{"compound": "Ga5N8Sc3", "space_group": "P3m1", "system": "in the Ga5Al3N8 lattice", "method": "evGW0@PBEsol", "computed band-gap energy [eV]": 4.32}
{"compound": "MgO6Si2Zn", "space_group": "I222", "method": "r²SCAN", "mean bond length at the Mg site for 4-fold coordination [Å]": 1.927}
{"compound": "Ga5YZn", "space_group": "P4/mmm", "method": "HSE06", "remark": "without LO-TO splitting", "ω_max(Γ) [cm-1]": 219}
{"compound": "Al3B2Ga3Sb8", "space_group": "R3m", "method": "PET-MAD-S 1.6 (machine-learned potential)", "polycrystalline shear modulus in the Voigt-Reuss-Hill approximation [GPa]": 34.77, "Young's modulus (Voigt–Reuss–Hill average) [GPa]": 86.64, "C11 [GPa]": 103.0, "C12 [GPa]": 32.05, "C13 [GPa]": 28.49, "C33 [GPa]": 129.3}
{"compound": "alpha-GeTe", "space_group": "R3m", "system": "at 2 GPa", "method": "mBEEF", "average volume per atom [Å^3/atom]": 25.4, "lab value": "GeTe (Fm-3m) at ambient pressure: volume = 27.16 Å³/atom (diffraction)"}
{"compound": "CrIr8Mo", "space_group": "P4/m", "method": "PBEsol", "density of electronic states g(E) within roughly 0.2 eV on either side of the Fermi level [states/eV per atom]": 0.911, "spin polarisation in the vicinity of the Fermi level [%]": 6.72, "polycrystalline shear modulus in the Voigt-Reuss-Hill approximation [GPa]": 210.6, "Young's modulus (Voigt–Reuss–Hill average) [GPa]": 522.9, "C11 [GPa]": 623.4, "C12 [GPa]": 196.5}
{"compound": "CaO6PtW", "space_group": "P312", "method": "LDA", "remark": "without LO-TO splitting", "ω_max(Γ) [cm-1]": 760}
{"compound": "Al2As4Ga5Sb3", "space_group": "R3m", "method": "SevenNet-l3i5 (machine-learned potential)", "enthalpy of formation [eV/atom]": -0.26}
{"compound": "Fe5PdPt2", "space_group": "I4/mmm", "method": "PBEsol+DMFT", "maximum PM-phase persistent d-shell moment [Bohr magnetons]": 2.582, "maximum short-time (τ = 0) d-shell moment [Bohr magnetons]": 2.811}
{"compound": "Co4SnSi7", "space_group": "P-43m", "method": "LDA", "bulk modulus B_0 [GPa]": 188}
{"compound": "AuCuK2Se2", "space_group": "C2/m", "method": "LDA", "remark": "without LO-TO splitting", "ω_max(Γ) [cm-1]": 330}
{"compound": "NiZnGa", "space_group": "Imma", "method": "PBEsol", "computed band-gap energy [eV]": 0.00}
{"compound": "anti-ThCr2Si2-type BiGd2O2", "system": "(001) in-plane biaxial strain of -1%", "method": "PBEsol+SOC", "magnetic moment per atom [μ_B/atom]": 2.77}
{"compound": "ScSnTe", "space_group": "P4/nmm", "method": "LDA", "frequency of the lowest Γ-point optical mode (negative values denote imaginary frequencies) [cm-1]": 38.19}
{"compound": "LiNa2Nb3O6", "space_group": "Cm", "method": "PBEsol", "remark": "doubtful", "m_e* [m0]": 1.14}
{"compound": "AsRhS", "space_group": "P2_13", "method": "r²SCAN", "ε_s": 20.1}
{"compound": "CoPt4", "space_group": "I4/m", "method": "MACE-MPA-0 (machine-learned potential)", "frequency of the lowest Γ-point optical mode (negative values denote imaginary frequencies) [cm-1]": 86.54}
{"compound": "Ag2PbSTe2", "space_group": "Cmc2_1", "system": "in the Ag2GeSTe2 lattice", "method": "MS2", "computed band-gap energy [eV]": 0.00}
{"compound": "Cu4S3Se3Zr2", "space_group": "Cm", "method": "PBEsol", "unit cell dimension a [Å]": 18.85, "b lattice parameter [Å]": 3.755, "c [Å]": 6.610, "mass density [g/cm^3]": 5.515, "average nearest-neighbor distance [Å]": 2.333, "∠(a, c) of the conventional cell [degrees]": 97.89}
{"compound": "ScAgNiSn", "space_group": "F-43m", "method": "r²SCAN", "total EPC strength λ": 0.427, "mean free path of electrons at 300 K [nm]": 4.849}
{"compound": "BaGePdSi2", "space_group": "I4mm", "method": "PBEsol", "frequency of the lowest Γ-point optical mode (negative values denote imaginary frequencies) [cm-1]": 111.7}
{"compound": "NiV2", "space_group": "Fmmm", "system": "(010) in-plane biaxial strain of +2%", "method": "r2SCAN-L", "density of electronic states g(E) within roughly 0.2 eV on either side of the Fermi level [states/eV per atom]": 1.069, "mean Fermi speed [10⁵ m/s]": 3.159, "strain-induced change in total energy [meV atom⁻¹]": 7.505, "average in-plane stress (tensile positive) [GPa]": 4.646}
{"compound": "potassium tellurite (K2TeO3)", "space_group": "P321", "method": "r2SCAN+D3(BJ)", "frequency of the lowest Γ-point optical mode (negative values denote imaginary frequencies) [cm-1]": 73.24, "average electronic part of the relative permittivity": 2.747, "polarization-averaged long-wavelength refractive index": 1.657, "optical birefringence (extraordinary minus ordinary)": -0.058}
{"compound": "CrNi4", "space_group": "I4/m", "method": "BEEF-vdW", "C33 [GPa]": 284.5, "C44 [GPa]": 141.3, "Hill-averaged Poisson ratio": 0.300, "longitudinal sound speed in the polycrystalline material [km s⁻¹]": 6.235, "speed of sound (shear waves, polycrystal) [km s⁻¹]": 3.333, "Θ_D (elastic) [K]": 498.4}